DFT results

Formula & Space group & Case & expt. & Method & Result \\
\hline
4H-SnS$_{2}$ & - & - & band gap 2.22 eV (4-layer polytype, optical absorption) & PBE0@PBE & calculated E$_{gap}$ 2.62 eV \\
ordered Sn$_{0.125}$Si$_{0.375}$Ge$_{0.5}$ & P3m1, No. 156 & - & - & r2SCAN+rVV10 & D(E) averaged from about 0.4 eV below to about 0.4 eV above E$_{F}$ 0.075 states/eV per atom \\
delta-WN (11$\bar{2}$0) surface & P$\bar{6}$m2, No. 187 & 8.6 Å slab & WN (phase not stated): work function 5 eV (capacitor top electrode material) & GGA-PBE & workfunction 4.48 eV \\
hexagonal La$_{2}$O$_{3}$ & P$\bar{3}$m1, No. 164 & substitutional Cl on the O site (4-fold site), on 1 of 18 sublattice sites & undoped La2O3 (P-3m1): band gap 5.4 eV (single crystal, optical absorption edge) & r²SCAN & calculated largest energy gap near the Fermi level 3.953 eV; calculated energy of the lowest unoccupied state relative to the highest occupied state 0.000 eV \\